Computed values

According to LDA, trigonal Se (space group P3121, no. 152) (under uniaxial strain of +1% in the [11-20] direction) (remark: doubtful: it relaxed to a cell whose proportions differ from the given one's by over 8%) has an effective mass of electrons of 0.06 m0.

At the TPSS level, GaAl3B2N6 (space group P3m1) shows an effective mass of electrons of 0.43 m0.

According to PBE+D3(BJ), MoSSe (space group Cm, no. 8) (remark: doubtful) has an effective mass of electrons of 0.57 m0.

According to LDA, a nanosheet of GeS2Sb2Te2 (both in-plane lattice constants changed by -1.6%) has an effective mass of electrons of 0.30 m0.

According to PBEsol+U, MgO3Ti (space group R-3, no. 148) (in the MnTiO3 lattice) (remark: doubtful) has an effective mass of electrons of 3.44 m0.

According to LDA, wurtzite ZnSe (space group P63mc) (+0.75% biaxial strain in the (0001) plane) has an effective mass of electrons of 0.08 m0. As measured, unstrained ZnSe (F-43m) has an electron mass of 0.17 m_e.

According to PBE, AlGaInSb3 (space group Cm, no. 8) has an effective mass of electrons of 0.03 m0.

According to r²SCAN+rVV10, SnSc2Te4 (space group R-3m) (remark: doubtful) has an effective mass of electrons of 1.07 m0.

At the TASK level, CsGeBr3 (space group Pm-3m) (on the lattice of CsSnBr3) shows an effective mass of electrons of 0.22 m0.

According to LDA, CdO3Sn (space group C2/m, no. 12) (under biaxial strain of -1.6% in the (100) plane) has an effective mass of electrons of 0.17 m0.

According to PW91, BaHf2O6Pb (space group P4/mmm, no. 123) (remark: doubtful) has an effective mass of electrons of 0.84 m0.

At the LDA level, AlBN2 (space group Pmm2, no. 25) shows an effective mass of electrons of 0.50 m0.

At the r²SCAN level, Pb2HfSnO6 (space group I4mm) shows an effective mass of electrons of 0.32 m0.

According to PBE, AlGe2O6Ta (space group Fm-3m, no. 225) has an effective mass of electrons of 0.28 m0.

At the PBE level, NbReTe8W2 (space group Pmm2, no. 25) shows an effective mass of electrons of 2.25 m0.

At the WC level, cubic BaTiO3 (space group Pm-3m) shows an effective mass of electrons of 0.57 m0. In the lab, BaTiO3 (phase not stated) shows an electron mass of 10 m_e (smallest effective mass, slightly oxygen-deficient).

According to PBEsol, Al2BiSe4 (space group P4/nnc, no. 126) has an effective mass of electrons of 0.40 m0.

At the AM05 level, PbZrO2Se (space group P4mm) (+2% biaxial strain in the (100) plane) shows an effective mass of electrons of 0.53 m0.

According to PBE, O3Y2 (space group P21/m, no. 11) (under biaxial strain of +0.75% in the (010) plane) has an effective mass of electrons of 1.00 m0.

According to WC, FeTeSe (space group Pmn21) (remark: doubtful: the gap is so narrow that the bands may be inverted) has an effective mass of electrons of 1.24 m0.

At the r²SCAN level, Ge2O6Sn (space group C222, no. 21) shows an effective mass of electrons of 0.40 m0.

According to revPBE, B6N5P (space group R3, no. 146) (under biaxial strain of -3.6% in the (0001) plane) has an effective mass of electrons of 0.41 m0.

At the PBEsol level, AlAs4Ga6P3 (space group R3m, no. 160) shows an effective mass of electrons of 0.15 m0.

According to PBE, Mg2S3Se2Zn3 (space group R3m, no. 160) has an effective mass of electrons of 0.17 m0.